Calculated properties

[BLYP+U] Au2Al2Se3Te in C2, no. 5: V/N = 29 Å³/atom
[GFN1-xTB (tight binding)] Ge3Si in P3m1: V/N = 24 Å³/atom
[GGA-PBEsol] intermetallic TlGaBi2 in P4/mmm, no. 123, (001) plane strained biaxially by +2%: V/N = 28 Å³/atom
[GGA-PBE] SiO2 in P6322, no. 182: V/N = 16 Å³/atom; vs experimental value: SiO2 (P3121): volume 12.58 Å³/atom (diffraction)
[PET-OMat-S (machine-learned potential)] barium lead tin oxide BaPbSn2O6 in P4/mmm, no. 123, P4/mmm ordered phase, 33% dissimilar pairs: V/N = 14 Å³/atom
[PET-OMAD-S (machine-learned potential)] yttrium lutetium oxide YLuO3 in P3m1, no. 156, (0001) plane strained biaxially by -2%: V/N = 13 Å³/atom
[revPBE+D3(BJ)] SnGeO2S2 in Cmmm, no. 65, at 12 gigapascals: V/N = 14 Å³/atom
[LDA] B4Al2N5P in P3m1, no. 156: V/N = 8 Å³/atom
[GGA-PBE] Cr2CGe MAX phase: V/N = 11 Å³/atom
[LDA] indium gallium aluminum nitride In2GaAl2N5 in Cm, no. 8: V/N = 12 Å³/atom
[GGA-PBE] cubic CdS in F-43m, no. 216, (001) plane strained biaxially by +3%: V/N = 26 Å³/atom; vs experimental value: unstrained CdS (F-43m): volume 24.81 Å³/atom (diffraction)
[GGA-PBEsol] La2ScYO6 in P21/c: V/N = 14 Å³/atom